DFT results

We ran HSE on Au6 Si1 in No. 148 and found that its V/N is 17.3 Å3/atom.
When Cu14 Ge1 Mn1 in No. 123 is calculated with r²SCAN, the V/N is 11.9 Å3/atom.
We ran PET-OMat-S+D3(BJ) (machine-learned potential) on S5 Sb8 Se1 Te6 in No. 6 and found that its V/N is 28.0 Å3/atom.
We ran HSE12 on Cu1 Ru8 in No. 139 and found that its V/N is 13.1 Å3/atom.
We ran BEEF-vdW on Fe4 Hf1 Pt1 in No. 216 (parallel spin configuration) and found that its V/N is 13.6 Å3/atom.
We ran HSE on Ag1 Al1 Ge1 S4 in No. 5 and found that its V/N is 22.9 Å3/atom.
We ran r²SCAN on Ge3 Se2 Sn2 Te3 in No. 44 (under uniaxial strain of +3% in the [001] direction) and found that its V/N is 28.8 Å3/atom.
We ran r²SCAN on rock-salt HgSe in No. 225 and found that its V/N is 23.8 Å3/atom. In the lab, HgSe (F-43m) shows a volume of 28.15 Å³/atom (diffraction).
We ran GGA-PBEsol on Ge1 Ni6 Sc4 Si1 in No. 164 (under uniaxial strain of -0.8% in the [11-20] direction) and found that its V/N is 13.6 Å3/atom.
We ran r²SCAN on alpha-NbPt$_{3}$ (+0.5% (100) biaxial strain) and found that its V/N is 15.8 Å3/atom. Experimentally, unstrained NbPt3 (P21/m) has a volume of 15.35 Å³/atom (diffraction).
We ran r2SCAN+D4+SOC on Hg8SeTe7 in Pmm2 and found that its V/N is 33.9 Å3/atom.
When Au2 Mn1 Sn1 in No. 225 is calculated with GGA-PBEsol, the V/N is 17.9 Å3/atom.
When D019 Fe$_{3}$Ga (under uniaxial strain of -2% in the [0001] direction) is calculated with GGA-PBEsol, the V/N is 11.4 Å3/atom. Experimentally, unstrained Fe3Ga (Pm-3m) has a volume of 12.45 Å³/atom (diffraction).
When S2 Se2 Ti1 Zr1 in No. 10 is calculated with r2SCAN+D3(BJ), the V/N is 22.4 Å3/atom.
When Ir5 Ni1 in No. 38 is calculated with r²SCAN, the V/N is 13.8 Å3/atom.
We ran r²SCAN on Co9 Hf2 Ta1 in No. 166 (+0.75% (0001) biaxial strain) and found that its V/N is 12.4 Å3/atom.
When TaNb2Si2 in P4/mbm is calculated with GGA-PBEsol, the V/N is 15.5 Å3/atom.
When Pb5 S5 Sn1 Te1 in No. 156 (-0.5% (0001) biaxial strain) is calculated with r2SCAN+rVV10, the V/N is 28.1 Å3/atom.
When Ag1 Br2 Cs1 F1 in No. 139 is calculated with GGA-PBEsol, the V/N is 27.7 Å3/atom.
We ran PET-OMat-S (machine-learned potential) on Ca1 Sn2 Zn2 in No. 139 and found that its V/N is 24.6 Å3/atom.
When TaNbO5 in Pm (+0.8% biaxial strain in the (001) plane) is calculated with DFT-LDA, the V/N is 13.7 Å3/atom.
We ran r²SCAN on In2 Rh1 V5 in No. 115 and found that its V/N is 15.0 Å3/atom.
When cubic perovskite SrNbO$_{3}$ in No. 221 (-1% (001) biaxial strain) is calculated with MACE-MPA-0 (machine-learned potential), the V/N is 13.4 Å3/atom. In experiments on unstrained SrNbO3 (Pnma), the volume is 13.07 Å³/atom (diffraction).
When Sn4 Ti6 Zr1 in No. 166 (-1% (0001) biaxial strain) is calculated with r²SCAN, the V/N is 19.0 Å3/atom.